[SevenNet-0 (machine-learned potential)] PbO2 (C2/m), at 6 GPa: atomic volume = 13.1 Å³/atom [measured: PbO2 (P42/mnm) at ambient pressure: volume 13.88 Å³/atom (diffraction)]
[TM] AuMg4Pd2Rh (#166): atomic volume = 15.6 Å³/atom
[CAM-B3LYP] chalcopyrite BCuSe2, -4.5% uniaxial strain along [001]: atomic volume = 17.0 Å³/atom
[HSE06] Al2C2HfV3 (#156): atomic volume = 12.8 Å³/atom
[r2SCAN] MoP2 (#12): atomic volume = 14.6 Å³/atom
[PET-OMat-S (machine-learned potential)] Ge5SSe2Te2 (#160): atomic volume = 25.1 Å³/atom
[PBEsol] AlAuNb (#107): atomic volume = 16.3 Å³/atom
[rVV10] Ge4SSeTe2 (Pm): atomic volume = 27.0 Å³/atom
[optB88-vdW] Ta2V3Ni (R-3m): atomic volume = 14.5 Å³/atom
[LDA] SSc (#187): atomic volume = 16.9 Å³/atom [measured: SSc (Fm-3m): volume 17.23 Å³/atom (diffraction)]
[PET-OMat-S (machine-learned potential)] CaCsP (#129), -0.5% biaxial strain in the (001) plane: atomic volume = 35.3 Å³/atom
[MACE-MPA-0 (machine-learned potential)] ordered Hg0.5Zn0.5Se (#122), at 4.5 GPa: atomic volume = 25.0 Å³/atom
[PET-OMAD-S (machine-learned potential)] HgMgSeTe (#160): atomic volume = 30.5 Å³/atom
[SG4] Ba2MgCu (R3m): atomic volume = 39.7 Å³/atom
[N12] TaZn5 (P-62m): atomic volume = 14.7 Å³/atom
[r2SCAN] CdHg4Mg2S7 (#160), +0.5% biaxial strain in the (0001) plane: atomic volume = 25.1 Å³/atom
[rVV10] Sc2GeSb2Te7 (P-3m1), -1% biaxial strain in the (0001) plane: atomic volume = 31.6 Å³/atom
[HSE06] Al3As3GaSb (#160): atomic volume = 24.4 Å³/atom
[CAM-B3LYP] BiBr4Cl2InRb2 (#1): atomic volume = 40.7 Å³/atom
[LAK] B2GaP3 (#156), at 8 GPa: atomic volume = 13.8 Å³/atom
[HSE06] O4Pd3 (#65): atomic volume = 12.3 Å³/atom
[LDA] tetragonal SrTiO3 (I4/mcm): atomic volume = 11.5 Å³/atom [measured: volume 11.84 Å³/atom (diffraction)]
[SCAN] BaPtZn (#194): atomic volume = 25.7 Å³/atom
[rMS-RPBEl] zinc blende GaN (#216), -0.8% biaxial strain in the (001) plane: atomic volume = 11.5 Å³/atom [measured: unstrained GaN (P63mc): volume 11.52 Å³/atom (diffraction)]